DFT results

At the RPBE//rev-vdW-DF2 level, SiH2I adsorbed on Si-terminated PtSi(011) (axes b < a < c) precovered with 3.8 CH2CHCH2 per nm² (periodic surface cell of 1.58 square nanometres) (remark: the same calculation in rev-vdW-DF2 missed its lab check on clean surfaces) shows a formation energy w.r.t. SiH4(g) + HI(g) + H2(g) of -0.48 eV and a coverage-induced change in adsorption energy from the clean surface (positive if weaker) of 0.75 eV.
At the transition-state theory on optB88-vdW//r²SCAN+rVV10 level, the reaction O-H* + Hf(NMe2)4 → O-Hf(NMe2)3* + HNMe2 (Hf(NMe2)4 = tetrakis(dimethylamido)hafnium) at a full inhibitor layer of 2,2,6,6-tetramethyl-3,5-heptanedione (enol) (bound by Hthd + OH* → C11H19O2* + H2O; 1.4 per nm²) on a-SiO2 (4.1 OH/nm²) (lateral cell area 1.45 nm², under 10 Pa of gas) (remark: not checked against measurements; from a constrained structure, not a true saddle; one patch of a glass that a learned potential made; the reference layer relaxed to a lower form; the slab has a lower form; with estimated vibrations) shows an Arrhenius activation energy E_a with the adsorbed state as initial state, T = 250 °C of 1.19 eV, a log10(k/s⁻¹) from the adsorbed state at 250 °C of -1.6, a log10(k_−1/s⁻¹) for the reverse step at 250 °C of 4.6 and a log10 of the reactive sticking probability at 250 °C of -10.6.
At the RPBE level, half-Heusler MgAuSn shows a unit cell dimension a of 6.579 angstrom. When MgAuSn (F-43m) is measured, a = 6.41 Å (diffraction).
According to r²SCAN, a B–N defect pair (B_C–N_C) in 4H-SiC (energetically preferred configuration in each charge state) (remark: not checked against measurements) has an Ω_rel at q = 0 of 2.3 Å^3, a rate of change of formation energy with (001) in-plane biaxial tensile strain at charge 0 of -65 meV/%, a strain derivative of the defect formation energy for uniaxial stress along [100] (tensile strain positive), charge state 0, minimum over defect orientations of -28 meV/% and a rate of change of the formation energy with uniaxial-stress tensile strain along [100], q = 0, highest value over orientations of -23 meV/%.
According to HSE06 on r²SCAN+rVV10 geometries, ZrO2:Ga,Sc (antipolar Pbca, Ga = 6.25% of cations, Sc = 6.25% of cations, compensating V_O = 3.12% of O sites) (σ = 0, single SQS configuration, Zr28Ga2Sc2O62) (remark: not checked against measurements) has a computed bandgap (counting any defect levels) of 5.21 eV.
According to r²SCAN, a Ga atom (neighbours O at 1.83, 1.89 and 1.89 Å; H at 1.62 Å; nearest metal Zn at 3.13 Å; 1.62 Å from the defect) at an O vacancy holding one H (charge -1; as H on metal; the missing O was bonded to 1 In, 1 Ga and 1 Zn; nearest metals Ga at 1.8 Å, Zn at 2.1 Å, In at 2.7 Å, In at 3.0 Å and Zn at 3.0 Å) in amorphous In-Ga-Zn oxide (In:Ga:Zn = 5:1:6) (remark: such values missed their lab check; a learned potential made the glass; it may ionize in a larger cell; metals trap two of the electrons, and in HSE06 such forms are almost never as stable as charge +1; includes a lasting rearrangement of the glass; the sign means little, as η is near 1) has a C_Q(⁷¹Ga) of 17.8 MHz and an EFG tensor asymmetry of 0.98.
According to HISS, an As dangling bond (backed by two Ga and one Al) near the interface of Al2O3 on As-terminated GaAs(001) (1.0 Å into the GaAs from interface 2, the lower As-terminated (001) face of GaAs against Al2O3, total charge +1, reaction: As-H + H on an anion → bare As + H2) (remark: one path at one site in one model; the bonds that change differ from those named; an end point may not be fully relaxed; more than one step, with one saddle converged; the path dips below its start; the reactants have a lower arrangement; not checked against measurements) has a forward activation energy of 0.50 eV.
At the B2GP-PLYP-D3(BJ)//ωB97X-D3(BJ) level, the gas-phase dissociative ionization e⁻ + BMe2(NH3) → BMe2 + NH3⁺ + 2 e⁻ (remark: not checked against measurements) shows an E_th (thermochemical, 0 K) of 10.81 eV.
At the HSE level, 4% biaxially tensile-strained free-standing ML 2H-WSe2 containing one N_Se defect (remark: such sites, shapes and spins missed their lab check) shows a net spin polarization N_↑ − N_↓ in the +1 charge state of 0.0 μ_B, a shortest N–W bond length, charge state +1 of 2.00 angstrom, a N Bader charge, charge state +1 of -1.31 e, a net spin polarization N_↑ − N_↓ in the 0 charge state of 1 μ_B, a shortest N–W bond length, charge state 0 of 2.01 angstrom and a N Bader charge, charge state 0 of -1.31 e.
According to ωB97M-V//ωB97X-D3(BJ), the formation of the HCOF⁺/F⁻ ion pair in electron collisions with free CHF2O molecules (parent molecule: difluoromethoxy radical) (remark: not checked against measurements) has an E_th (thermochemical, 0 K) of 10.01 eV.
According to r²SCAN, wurtzite GaN alloyed with Er at 16.7% of the cation sites (zero stress, single Ga40Er8N48 SQS, homogeneous polarization switching via the nonpolar h-BN-like phase) (remark: the same calculation in r2SCAN+rVV10 missed its lab check; real films switch at far lower fields) has a forward-switching intrinsic E_c, from the steepest gradient of the energy–polarization path of 30.8 MV/cm and a theoretical intrinsic coercivity from the steepest slope of the polarization-reversal path, backward of 30.6 MV/cm.
At the rev-vdW-DF2 level, Sc(N(CH3)2)3 adsorbed on Al/Sc-terminated Al3Sc(111) (remark: this method missed its lab check) shows an adsorption energy E_ads (negative = bound) of -2.76 eV and a formation energy (reference phases: Sc(s), CH4(g), NH3(g), H2(g)) of 2.02 eV.
At the harmonic transition-state theory on optB88-vdW//rev-vdW-DF2 level, the splitting of Al(CH3)F2* into AlF2* and CH3* on the Al3Ti(110) surface with aluminum as the outermost layer (remark: the same calculation in rev-vdW-DF2 missed its lab check on barriers) shows a log10 of the forward rate constant in s⁻¹ at 200 °C of 6.9, a log10 of the forward rate constant in s⁻¹ at 300 °C of 7.8, a log10 of the forward rate constant in s⁻¹ at 400 °C of 8.5, a log10 of the reverse rate coefficient in s⁻¹ per surface site at 300 °C, for unit coverages of the reacting species of 12.2 and a log10 of the reaction probability per incident gas molecule at 300 °C of 0.0.
According to HSE06 on r²SCAN geometries, an O atom (bonded to 1 In, 1 Ga and 2 Zn at 1.84 to 2.17 Å) in amorphous indium gallium zinc oxide with an atomic ratio of In:Ga:Zn = 1:4:1 (non-defective cell, melt-quench realization 1) (remark: such values missed their lab check; a learned potential made the glass) has a C_Q(¹⁷O) of -3.38 MHz.
According to optB88-vdW//rev-vdW-DF2, the reaction MoCp(CO)2* → MoCp(CO)* + CO* on Mo(111) (remark: this method puts whole depositions too far uphill) has a reaction energy E_rxn, non-interacting separate adsorbates of -0.15 eV.
At the harmonic transition-state theory on r²SCAN+rVV10//rev-vdW-DF2 level, the reaction N2H4* + Cl* → NH2NH* + HCl* on Hf/N-terminated HfN(100) (remark: the same calculation in rev-vdW-DF2 missed its lab check on barriers; the program warned about an electronic state; freeing the products takes more than this barrier; probably too high; only an estimate, as no saddle converged; a reactant or product has no intact minimum) shows a log10 of the forward rate coefficient in s⁻¹ per surface site at 200 °C, for unit coverages of the reactants of -3.6, a log10 of the forward rate coefficient in s⁻¹ per surface site at 300 °C, for unit coverages of the reactants of -0.4 and a log10 of the forward rate coefficient in s⁻¹ per surface site at 400 °C, for unit coverages of the reactants of 1.9.
According to rev-vdW-DF2//r²SCAN+rVV10, the etch step CF3I(g) → CF3 (on 1 O) + I (on 2 Zn) (CF3I breaking its C-I bond) on pristine amorphous InGaZnO4 (lateral cell size: 1.16 nm²) (remark: not checked against measurements; one patch of a glass that a learned potential made) has an energy barrier from the adsorbed reactants to the transition state of 1.56 eV, an energy of the transition state with respect to the infinitely separated reactants of 0.64 eV and a reverse activation barrier of 3.24 eV.
At the DD-RSH-CAM level, the O interstitial in ZB InAs (remark: a further charge may be stable; a lower state may be missing; this method missed its lab check) shows an only stable charge state of 0.00 e.
At the scalar-relativistic ωB97M-V level, the krypton–gold neutral-atom pair in isolation (pair energy minus the sum of the isolated-atom energies, lowest state found) (remark: not checked against measurements) shows an interatomic potential at 0.8 Å of 628.3 eV, an interatomic potential at 0.9 Å of 386.7 eV, an interatomic potential at 1 Å of 240.6 eV, an interatomic potential at 1.1 Å of 152.3 eV, an interatomic potential at 1.2 Å of 97.96 eV and an interatomic potential at 1.3 Å of 63.82 eV.
According to r²SCAN on HSE06 geometries, a Zn–H defect pair (Zn_Si–H_i) in diamond cubic Si [Fd-3m] (charge 0, spin 1/2, about C1 symmetry, nucleus: Si with 4 Si at 2.36 to 2.37 Å, 6.01 Å from the atom with the most spin) (remark: probably depends on the cell's size) has a net unpaired spin inside the atomic Voronoi polyhedron of 0.029 electrons.
According to ωB97M-V/SMD//B3LYP-D4 with no outer waters, [Ru(H2O)6]²⁺ + C6H5N3 ⇌ [Ru(C6H5N3)(H2O)5]²⁺ + H2O in water (ligand, in any protonation state: benzotriazole) (remark: this method missed its lab check; the method's mean absolute error on like measurements is 8.1 log units) has a common logarithm of the equilibrium binding constant at 25 °C of 6.7 and a standard Gibbs free energy of reaction at 25 °C of -38.3 kJ mol⁻¹.
According to HSE06 on r²SCAN geometries, the coherent twin boundary on (111) in ZnSe [F-43m] (a rotation twin, under 3% compressive strain along the plane's normal, counting the work against that constant stress) has a potential energy offset for electrons across the fault, cation-face side minus anion-face side of 0.011 eV.
According to PBEsol on r²SCAN+rVV10 geometries, a free-standing HfO2 slab (parent phase: polar orthorhombic Pca21, orientation: (001), cation layers: 8) (polar axis: c, supercell: 1×2, negative-to-positive face transfer: 1 O²⁻ per 52 Å²) (remark: not checked against measurements) has a surface energy σ (mean of both faces) of 1.96 J m⁻², a relative energy ΔE referenced to monoclinic P21/c bulk of 461.4 meV per cation, a parent-crystal ΔE vs. bulk monoclinic (P21/c) of 60.0 meV per cation and an electron potential energy in vacuum outside the positive polar surface minus that outside the negative one of -0.03 eV.
At the PBEsol with spin-orbit coupling level, an α-In2Se3-structured In2S3 single layer (relaxed from an initially polar configuration at a biaxial strain of -1%, lower cations in fourfold and upper cations in sixfold coordination) (remark: not checked against measurements; another form is lower than the polar one) shows a computed bandgap of 1.20 eV.
According to DD-r²SCAN, a W-for-Zr substitution in m-ZrO2 (total spin moment of 2 μB in the 0 charge state and 3 μB in the -1 charge state) (remark: from an extrapolated curve; such barriers missed their lab check, and real ones can be far lower) has a classical electron-capture energy barrier from the crossing of the configuration-coordinate curves, initial charge 0 of 0.05 eV and a Marcus barrier for electron capture in charge state 0 of 0.05 eV.
According to r²SCAN+rVV10, a Si atom (in H7NSi3; bonded to 2 H and N, and to Ti of the surface) of reacted trisilylamine (split into H8NSi3 (on Si and Ti) and H (on Si and Ti)) on bare, unpassivated (001) surface of the C54 polymorph of TiSi2 (coverage 0.64 × 10¹⁴ cm⁻²) (remark: the thin slab distorts; the surface is metastable, as it has a lower form; other products may be lower) has a Si-H bond distance of 1.50 angstrom, a Si-N bond distance of 1.93 angstrom, a r(Si_ads–Ti_surf) of 2.56 angstrom and a vertical position with respect to the top non-H surface atom prior to adsorption of 2.0 angstrom.
At the PBE0-D3(BJ)//ωB97X-D3(BJ) level, gaseous AlCl(NiPr2) (name: chloro(diisopropylamido)aluminium) (remark: not checked against measurements) shows a vertical ionization potential of 7.83 eV, an ionization energy (adiabatic) of 6.22 eV, an E(neutral) − E(anion) with both at the neutral equilibrium geometry of 1.12 eV, an EA_adiab of 1.62 eV and a vertical photodetachment energy of the anion of 2.07 eV.
According to r²SCAN+rVV10, tricarbonyl(2,3-dimethylbutadiene)ruthenium adsorbed on a full inhibitor layer of ethanol (bound by EtOH → C2H5O* + ½ H2; 5.7 per nm²) on Ru (0001), bare (1.57 nm² periodic slab model) has a shortest distance from the molecule's O to an inhibitor's H of 2.60 angstrom, a z(Ru, precursor) − z(top heavy atom, undisturbed layer) of 2.7 angstrom and a net Bader charge of the adsorbed molecule of -0.02 e.
At the ωB97X-D3(BJ) level, gaseous InF3(CO)⁺ (doublet, rearranged, cation of: carbonyltrifluoroindium) shows a d_min(In–F) of 1.863 angstrom and a d(In–C) of 3.442 angstrom.
According to rev-vdW-DF2, the band of the symmetric stretch of H bonded to two Si (one mode per cell) at the reacting site after the step Si2H6(g) → Si2H5* + H* (at the two atoms of one dimer (bare Si and bare Si)) on clean Si0.75Ge0.25(001)-2×1 (slab model with a cell area of 2.4 nm²) (remark: the product may have lower forms) has a harm. freq. of 946 cm⁻¹.
At the rev-vdW-DF2 with HSE06 band edges level, a Si-for-Se substitution in GeAsSe [Pnna] (μ_i = μ_i(pure element) for every species) (remark: not checked against measurements) shows a formation energy with the Fermi level at midgap of 1.97 eV and a favoured charge state with the Fermi energy at the middle of the band gap of 0.00 e.
At the ωB97M-V/C-PCM//B3LYP-D4 level, Si–O bond cleavage in SiF3-OSi(OSiH3)3 (a cluster model of SiO2) by HF2⁻ in aqueous solution (3 extra explicit H2O, [etchant] = 1 M, associative pathway) (remark: this method missed its lab check) shows a G(reactant complex) − G(separated reactants) at 25 °C of 30.5 kJ mol⁻¹, a Gibbs free energy of the first intermediate (adduct) relative to the separated reactants at 25 °C of -23.3 kJ mol⁻¹, a relative Gibbs energy of TS2 (Si-F formation and H transfer, 25 °C, separated reactants = 0) of -8.1 kJ mol⁻¹, a ΔG of the second intermediate vs. separated reactants (adduct, 25 °C) of -22.9 kJ mol⁻¹, a ΔG(separated reactants → adduct IM3) at 25 °C of -41.9 kJ mol⁻¹ and a Gibbs free energy of the product complex relative to the separated reactants at 25 °C of -42.0 kJ mol⁻¹.